Computed values

## SrCaPd2Ga2 in P-3m1
WC results
formation energy per atom: -0.68 eV per atom

## In4GaAl3As8 in I-4m2
PET-MAD-S 1.6+D3(BJ) (machine-learned potential) results
cell volume per atom: 25.1 A^3/atom

## ZrPtRuZn in F-43m
HSEsol results
theoretical bandgap energy: 0.00 eV

## orthorhombic La2OTe2 in Ibam, No. 72
r2SCAN+D3(BJ)-ATM results
cell volume per atom: 28.1 A^3/atom

## cubic ZnPt6Sb in Fm-3m, No. 225
GGA-PBEsol results
remark: without LO-TO splitting
highest Γ-point phonon frequency: 198 cm⁻¹

## orthorhombic NbZrSi in Ima2, No. 46
GGA-PBEsol results
average DOS within approximately ±0.2 eV of the Fermi level: 0.598 states/eV per atom
shear modulus (VRH average): 111.0 GPa
VRH-averaged elastic modulus E: 272.2 GPa
direction-averaged ωp: 3.816 eV
directionally averaged resistivity–mean free path product: 13.91 10⁻¹⁶ Ω m²
Hill-averaged Poisson ratio: 0.226

## tetragonal TaRb2CsSe4 in I-42m, No. 121, fixed CsRb2TaPo4 cell
HSE results
theoretical bandgap energy: 2.96 eV

## cubic SnY3Sb4 in Pm-3m, No. 221
PET-OMAD-S (machine-learned potential) results
remark: doubtful: the cell and its end members may not have kept one structure
alloy formation enthalpy from the Fm-3m parent compounds SnSb and YSb: 81.49 meV atom⁻¹

## NiAu7 in Fm-3m
GGA-PBEsol results
K0: 179 GPa

## 33R-SiC
GFN1-xTB (tight binding) results
theoretical bandgap energy: 2.27 eV
lab value: band gap = 3.0 eV (33R, 4.2 K)

## trigonal Zn5HgS5Se in P3m1, No. 156
Stillinger-Weber (force field) results
lowest zone-centre optic mode frequency (negative when imaginary): 37.40 cm⁻¹

## rhombohedral Ge3C in R3m, No. 160
GGA-PBEsol results
K0: 91 GPa

## K2RbPS4 in I-42m
SOGGA results
mh* (harmonic average over directions): 1.801 mₑ

## tetragonal InBa2O3F in P4/nmm, No. 129, (001) plane strained biaxially by -1%
LDA results
theoretical bandgap energy: 2.12 eV
lab value: unstrained InBa2O3F (P4/nmm): band gap = 4.28 eV (powder, diffuse reflectance)

## tetragonal Cd4Sr4SiGe3 in I4mm, No. 107
HISS+SOC results
cell volume per atom: 26.1 A^3/atom

## hexagonal Pd3W in P63/mmc, No. 194
r²SCAN results
ρ: 14.05 g/cm^3
mean distance to the closest neighbouring atom: 2.686 Å
lattice parameter a: 5.472 Å
lattice constant c: 4.586 Å
average nearest-neighbor distance at the 12-coordinate Pd site: 2.764 Å

## tetragonal Sn3GeC2 in I-4m2, No. 119
HSE results
remark: doubtful: the cell and its end members may not have kept one structure
alloy formation enthalpy from the I-4m2 parent compounds Ge2C and Sn2C: 23.50 meV atom⁻¹

## tetragonal Sn8AuCuNi2 in I4/mmm, No. 139
GGA-PBEsol results
cell volume per atom: 21.5 A^3/atom

## La2Ru2GeSi in P4mm, at 4 GPa
LDA results
cell volume per atom: 19.7 A^3/atom

## trigonal Zr2HfSiC4 in P3m1, No. 156
GGA-PBEsol results
cell volume per atom: 14.5 A^3/atom

## monoclinic Bi2SrO4 in C2/m, No. 12, -2% [001] uniaxial strain
PET-MAD-S 1.6+D3(BJ) (machine-learned potential) results
lowest zone-centre optic mode frequency (negative when imaginary): 35.64 cm⁻¹

## BaSrMg4Ag6 in P6/mmm, +3% biaxial strain in the (10-10) plane
HISS results
average DOS within approximately ±0.4 eV of the Fermi level: 0.392 states/eV per atom

## monoclinic ZrSrO3 in P21/m, No. 11
GGA-PBEsol results
static dielectric constant: 8.2
lab value: ZrSrO3 (Pnma): static permittivity = 30 (ceramic, at 11 GHz)

## Hf2TeSe4S2 in C2
LDA results
mh* (harmonic average over directions): 0.561 mₑ